DFT results

formula & symmetry & case & theory & remark & average volume per atom [Å3/atom] & observed \\
\hline
Co1 Y1 Zn4 & #216 & at 10 GPa & HSE & - & 14.3 & - \\
Au2 Pd6 Re1 & #12 & - & GGA-PBEsol & - & 14.9 & - \\
Cd2 Pb1 & #225 & - & r²SCAN & - & 29.0 & - \\
Cu2GaFeO4 & P-6m2 & - & GGA-PBEsol & doubtful & 10.3 & - \\
Ru6PtNi2 & P-3m1 & - & r2SCAN+SOC & - & 13.2 & - \\
H6 Li1 Mn1 Tl2 & #164 & at 6 GPa & MACE-MPA-0 (machine-learned potential) & - & 10.3 & - \\
Ta1 W3 & #71 & +1.5% isotropic strain within the (100) plane & EAM (force field) & - & 16.6 & - \\
C16H6N4O4 & P21 & at 6 GPa & HSE06+D3(BJ) & doubtful: the cell isn't fully relaxed & 8.7 & C16H6N4O4 (P21) at ambient pressure: volume = 10.83 Å³/atom (100 K, diffraction) \\